Computed values

AlB2-type YB₂ in P6/mmm (at 4 GPa) was studied in PET-OMAD-S (machine-learned potential), where its mean atomic volume equals 12 Å^3/atom. As measured, YB2 (P6/mmm) at ambient pressure has a volume of 12.12 Å³/atom (diffraction).
LuAuGe in P63mc (+4.5% biaxial strain in the (0001) plane, other dimensions held) was studied in DFT-PBEsol, where its product of resistivity and electron mean free path along the c direction equals 120.7 10⁻¹⁶ Ω m², its strain energy per atom equals 63.03 meV/atom and its mean biaxial stress (tension positive) equals 10.15 GPa.
diamond cubic Si was studied in DFT (LDA), where its mean atomic volume equals 20 Å^3/atom. As measured, it has a volume of 20.02 Å³/atom (300 K, diffraction).
TiNbC₂ in P4/mmm was studied in DFT-r2SCAN, where its formation energy from the elements equals -0.9 eV/atom.
CsSnAs in P6₃mc was studied in PBEsol+D3(BJ), where its mean atomic volume equals 33 Å^3/atom.
Within PET-OMAD-S (machine-learned potential), InBP₂ in R3m is found to have a Hill-averaged shear modulus G_H of 44.42 GPa, a Hill Young's modulus E_H of 114.0 GPa, an elastic modulus C11 of 124.6 GPa, an elastic modulus C12 of 48.76 GPa, an elastic modulus C13 of 62.33 GPa and an elastic modulus C33 of 230.0 GPa.
Within DFT-PBEsol, sinoite (Si₂N₂O) is found to have a hole effective mass m_h* harmonically averaged over directions of 2.344 m_e, a Hill-averaged shear modulus G_H of 92.76 GPa, a Hill Young's modulus E_H of 223.3 GPa, a Poisson's ratio from the Hill-averaged bulk and shear moduli of 0.204 and a longitudinal wave velocity of the polycrystalline aggregate of 9.482 km s⁻¹. In the lab, it shows a shear modulus of 90.6 GPa (polycrystal, 100% dense, ultrasonic pulse-echo overlap and resonance), a Young's modulus of 220 GPa (ceramic, hot-pressed) and a Poisson's ratio of 0.2 (ceramic, hot-pressed).
Within DFT-PBEsol, Nb₂Mo₃ in R-3m is found to have a formation energy from the elements of -0.1 eV/atom.
matlockite-type SrFCl in P4/nmm was studied in DFT-PBEsol (remark: without LO-TO splitting), where its highest Γ-point phonon frequency equals 311 cm-1.
Within DFT-PBEsol, LiBGeO₄ in I-4 (+0.8% biaxial strain in the (001) plane) is found to have a softest optical mode frequency at q = 0 (negative if unstable) of 230.7 cm-1, a mean phonon thermal conductivity κ_ph at a temperature of 300 K of 17.89 W/m·K, a κ_L (⊥ c, 300 K) of 18.55 W/m·K, a lattice contribution to the c-axis thermal conductivity at 300 K of 16.59 W/m·K and a κ_l,avg (300 K, no isotope scattering) of 18.56 W/m·K.
Within DFT-r2SCAN, TiSiC2 in R3m is found to have a computed bandgap energy of 1.5 eV.
MgZnSe₂ in R-3m was studied in SevenNet-l3i5 (machine-learned potential), where its elastic modulus C11 equals 99.95 GPa, its elastic modulus C12 equals 65.00 GPa, its elastic modulus C13 equals 43.35 GPa, its elastic modulus C33 equals 115.5 GPa and its elastic modulus C44 equals 9.49 GPa.